DFT results

| compound | space group | case | functional | remark | result | experimental value |
|---|---|---|---|---|---|---|
| rhombohedral SnSi<sub>7</sub> | R3, No. 146 | neutral Si monovacancy (next to 3 Si), Si-rich limit, 32-atom supercell | LDA | doubtful: it includes the strain energy of another functional's geometry | formation energy 1.15 eV | - |
| cubic BaMg<sub>4</sub>La | F-43m, No. 216 | neutral La monovacancy, 24-atom supercell, elemental reference states | PBEsol | - | formation energy 1.34 eV | - |
| rhombohedral Sc<sub>2</sub>SeTe<sub>2</sub> | R-3m, No. 166 | two-dimensional crystal, 2-layer stack | PBE+D2 | doubtful | work function 5.06 eV | - |
| NiAuSn8 | C222 | (010) surface, 5.7 Å film | PBEsol | doubtful: the k-mesh, or the interpolation on it, may be too coarse | work function 4.01 eV | - |
| rhombohedral CdSnP<sub>2</sub> | R3m, No. 160 | Sb dopant on a Cd site, substitution level 1/7 | r2SCAN | doubtful: it includes the strain energy of another functional's geometry | substitution energy 1.31 eV | - |
| hexagonal CsCdBr<sub>3</sub> | P6<sub>3</sub>/mmc, No. 194 | Sb dopant on a Cd site, substitution level 1/6 | PBEsol | doubtful: the moment doesn't fit the electron count, so bands are partly filled on this k-mesh | calculated widest gap near the Fermi level 2.930 eV; calculated gap between filled and empty levels 0.000 eV | undoped CsCdBr3 (P63/mmc): optical gap 4.1 eV (experimental value quoted from earlier work) |
| monoclinic Pb<sub>6</sub>SSe<sub>5</sub> | C2/m, No. 12 | - | PBE | - | lattice constant a 22.72 Å; lattice constant b 4.372 Å; lattice constant c 7.574 Å; β of the conventional cell 109.5 ° | - |
| GaInN2 | C2/m | - | PBEsol | doubtful | mean electronic relative permittivity 9.634; long-wavelength refractive index (mean over directions) 3.104 | - |
| (111)-oriented cubic BaCl<sub>2</sub> surface | - | slab thickness = 4.2 Å | PBEsol | - | surface energy 0.21 J/m2 | - |
| β-Ge3N4 | P63/m | neutral Ge vacancy, 28-atom cell | PBE0 | - | calculated gap between filled and empty levels 2.200 eV; net spin moment of the cell 4 μB; largest spin moment on one atom 0.639 μB | - |
| (111)-oriented cubic K surface | Im-3m, No. 229 | slab thickness = 16.8 Å | r2SCAN | - | density of states within about 0.2 eV of the Fermi level 0.860 states/eV per atom | - |
| trigonal Pt<sub>3</sub>SSe<sub>5</sub> | P31m, No. 157 | two-dimensional crystal, 2-layer stack | HSE06 | doubtful | ionization potential 5.44 eV | - |
| rhombohedral GeSb<sub>2</sub>SeTe<sub>3</sub> | R3m, No. 160 | neutral Se monovacancy, 28-atom supercell, -1.5% in-plane biaxial strain, (0001)-oriented in the ordered crystal's frame, pure-element reservoirs | rVV10 | - | formation energy 1.49 eV | - |
| trigonal TaMoSe<sub>3</sub>Te | P3m1, No. 156 | neutral antisite Te on the Se sublattice (site 3 of 3), 24-atom supercell, elemental reference states | PET-OMat-S (machine-learned potential) | doubtful: it includes the strain energy of another functional's geometry | formation energy 0.56 eV | - |
| WTe2 | Pmn21 | - | LDA | doubtful: it includes the strain energy of another functional's geometry | formation energy -0.11 eV/atom | formation enthalpy -38 kJ/mol, or -0.131 eV/atom (single crystal, 298.15 K, fluorine combustion calorimetry) |
| La2O2Se | P-3m1 | (11-20) surface, 4.0 Å film | PBEsol | - | electron affinity 2.02 eV | - |
| InBi | Immm | - | r2SCAN | - | formation energy 0.01 eV/atom | - |
| SnGeTe2 | R3m | (11-20) surface, 10.7 Å film | PBEsol | - | calculated band gap 0.39 eV | - |
| (11-20)-oriented trigonal CdZnS<sub>2</sub> surface | P3m1, No. 156 | slab thickness = 7.9 Å | HSE06@PBE | - | calculated smallest direct gap 3.139 eV | - |
| W3Mo2Si10 | C2/m | (100) surface, 8.3 Å film | r2SCAN | - | density of states within about 0.2 eV of the Fermi level 0.401 states/eV per atom | - |
| (001)-oriented orthorhombic HfO<sub>2</sub> surface | Pbca, No. 61 | slab thickness = 5.0 Å | PBEsol | - | electron affinity 4.25 eV | HfO2 (phase not stated): electron affinity 2.7 eV |
| AlIn3P2O10 | P1 | - | r2SCAN | - | density 4.970 g/cm³; mean distance to the nearest neighbour 1.694 Å; lattice constant a 5.069 Å; lattice constant b 6.562 Å; lattice constant c 6.929 Å; mean distance from In to its 5 nearest neighbours 2.304 Å | - |
| KO<sub>4</sub>Cl | - | thin (001)-oriented layer, ~7 Å thick, outermost O replaced by Se | LAK | - | ionization potential 6.03 eV | - |
| (010)-oriented orthorhombic PtPdSi<sub>2</sub> surface | Pmc2<sub>1</sub>, No. 26 | slab thickness = 12.0 Å | PBEsol | - | surface energy 2.24 J/m2 | - |
| trigonal Sn<sub>2</sub>GeSeTe<sub>2</sub> | P3m1, No. 156 | Bi dopant on a Te site (6-fold site), substitution level 1/8 | SCAN | doubtful: it includes the strain energy of another functional's geometry | substitution energy 0.79 eV | - |
| orthorhombic LaPt<sub>2</sub>Si<sub>2</sub> | Cmme, No. 67 | In dopant on a Si site (5-fold site), substitution level 1/12 | rev-vdW-DF2 | - | density of states within about 0.4 eV of the Fermi level 0.462 states/eV per atom | - |
| monoclinic Hf<sub>4</sub>ZrSe<sub>10</sub> | C2/m, No. 12 | two-dimensional crystal, 1-layer | LDA | - | electron affinity 5.35 eV | - |
| GaBP2 | R3m | In substituting for Ga, 1 in 7 | PBEsol | doubtful | calculated widest gap near the Fermi level 0.345 eV; calculated gap between filled and empty levels 0.345 eV | - |
| orthorhombic BaPd<sub>2</sub>SbBi | Pmm2, No. 25 | neutral Ba monovacancy (next to 6 Bi, 9 Pd and 3 Sb), 30-atom simulation cell | PBE | - | mean outward shift of the defect site's first shell of neighbours -0.009 Å; largest shift of a host atom 0.126 Å | - |
| alpha-ZrSi | Pnma | neutral Si vacancy, 32-atom cell | r2SCAN | - | density of states within about 0.4 eV of the Fermi level 0.427 states/eV per atom | - |
| tetragonal TiMoN | I4<sub>1</sub>md, No. 109 | - | PBEsol | - | lattice constant a 4.190 Å; lattice constant c 8.080 Å; density 7.389 g/cm³; mean distance to the nearest neighbour 2.039 Å; shortest distance between two atoms 2.030 Å | - |
| Hf₂SSeTe₂ | P3m1, trigonal | point defect V_S⁰, 24-atom cell, from the pure elements | PBE+D3(BJ) | - | formation energy 4.53 eV | - |